Calculated properties

## Hg2SeTe in Pmn21, (100) surface, 6.7 Å film
HSE12 results
computed band gap: 1.62 eV

## SrTa2O6 in C2/m
MACE-MPA-0+D3(BJ) (machine-learned potential) results
volume: 14.8 Å³/atom
experiment: SrTa2O6 (Pnma): volume 13.12 Å³/atom (diffraction)

## IrBi2 in C2/m
r²SCAN results
bulk modulus: 39 GPa

## AlGaNSb in No. 9
r2SCAN+SOC results
remark: doubtful: it includes the strain energy of another functional's geometry
formation energy: -0.34 eV/atom

## PtHf3S8, neutral Pt_Hf center (site 1 of 2) in a sheet, 36-atom supercell
PBEsol results
ionization potential: 6.12 eV

## ordered TiIn0.5Ga0.5 in No. 123, (1 1 0) face, film thickness 8.1 Å
PBEsol results
density of states within about 0.2 eV of the Fermi level: 1.080 states/eV per atom

## Al2InSc4N7 in No. 166
PBEsol results
computed widest gap near the Fermi level: 0.683 eV
computed gap between filled and empty levels: 0.683 eV

## AlZn5SeTe5 in Aem2, middle pair
r²SCAN results
remark: doubtful
interaction energy of the pair (negative for attraction): 0.048 eV

## SiGe5O12 in No. 8
r²SCAN results
mean distance from Si to its 4 nearest neighbours: 1.619 Å
mean distance from Ge to its 4 nearest neighbours: 1.736 Å

## NiAs-type SnIr, Mn_Ir center, 8.33% Mn-doped
r²SCAN results
density of states within about 0.4 eV of the Fermi level: 0.430 states/eV per atom
spin polarisation near the Fermi level: -8.12 %
net spin moment of the cell: 3.89 μB
largest spin moment on one atom: 4.017 μB

## InGaAs2 in P4/mmm
HSE06 results
computed band gap: 0.00 eV
experiment: Ga0.5In0.5As (alloy, F-43m): band gap 0.81 eV

## Ba2AgZn4Al3 in P-4m2, neutral Ag vacancy, 40-atom cell
PBEsol results
density of states within about 0.4 eV of the Fermi level: 0.538 states/eV per atom

## PtTi2Cu8 in No. 12
r²SCAN results
formation energy: -0.09 eV/atom

## NiBa2Si3 in No. 189, Sb_Si center (site 1 of 2), 1-in-18 replacement
r2SCAN+SOC results
remark: doubtful: it includes the strain energy of another functional's geometry
substitution energy: -0.18 eV

## Bi5SbS3Te6 in No. 8, two-dimensional (2D) nanosheet, 1 layer thick
r2SCAN+D3(BJ) results
hole mass (harmonic mean over directions): 0.372 m_e

## In3Ag5 in No. 65, Au_Ag center (site 1 of 3), 1-in-20 replacement
HSE06 results
substitution energy: -0.20 eV

## Al2CuAg3 in No. 99, (1 1 0) face, film thickness 8.6 Å
HSEsol results
computed band gap: 0.00 eV

## InCo2Ta in No. 225
PBEsol+SOC results
density of states within about 0.2 eV of the Fermi level: 0.425 states/eV per atom
largest spin moment on one atom: 1.009 μB
largest orbital moment on one atom, in size: 0.066 μB

## HfAg2Cl6 in No. 162, two-dimensional (2D) nanosheet, 1 layer thick
mTASK results
electron affinity: 3.16 eV

## GaMn2Cr in No. 225, neutral V_Mn center, 32-atom supercell
vdW-DF-cx results
remark: doubtful: the cell, or its vacuum, may be too small for this result
net spin moment of the cell: 8.796 μB
largest spin moment on one atom: 1.701 μB

## ordered W0.75Mo0.25S2 in No. 187, neutral W_Mo center, 48-atom supercell
r2SCAN+D3(BJ) results
mean outward shift of the defect site's first shell of neighbours: -0.001 Å
largest shift of a host atom: 0.006 Å

## MoZrHfN3 in No. 186, O_N center (next to 3 Hf and 3 Mo), 1-in-24 replacement
PBEsol results
density of states within about 0.4 eV of the Fermi level: 0.457 states/eV per atom

## Ni3Sb2As2 in No. 14, (0 1 0) face, film thickness 12.7 Å
PBEsol results
surface energy: 0.97 J/m2

## YSc7N8 in Fm-3m
LDA results
computed gap between filled and empty levels: 0.000 eV

## ZnSnO2 in No. 6, neutral Sn_i center, 32-atom supercell
HSE06 results
computed widest gap near the Fermi level: 0.973 eV
computed gap between filled and empty levels: 0.973 eV

## Zr3ScY2N6 in No. 12
r2SCAN+SOC results
remark: doubtful: it includes the strain energy of another functional's geometry
formation energy: -2.01 eV/atom

## AlPdIrZr in No. 216, neutral V_Al center, 32-atom supercell
r2SCAN-L results
density of states within about 0.4 eV of the Fermi level: 0.552 states/eV per atom

## Heusler Co2MnSi in No. 225, W_Mn center, 1-in-8 replacement
optB86b-vdW results
density of states within about 0.4 eV of the Fermi level: 0.546 states/eV per atom
spin polarisation near the Fermi level: 6.09 %
net spin moment of the cell: 38.96 μB
largest spin moment on one atom: 3.064 μB

## CoTi2 in No. 139, (1 0 0) face, film thickness 11.8 Å
SevenNet-l3i5 (machine-learned potential) results
surface energy: 2.12 J/m2

## CaSbF6 in No. 148, (10-10) face, film thickness 8.7 Å
PBEsol results
surface energy: 0.14 J/m2

## Pb4SnSe2Te3 in Cm, (010) surface, 6.7 Å film
HSE06 results
computed band gap: 0.88 eV

## SrFeCoSi2 in I-4m2
PBEsol results
elastic constant C33: 93.15 GPa
elastic constant C44: 79.73 GPa
Poisson's ratio (Hill average): 0.181
longitudinal speed of sound in a polycrystal: 5.801 km/s
transverse speed of sound in a polycrystal: 3.619 km/s
elastic Debye temperature: 470.5 K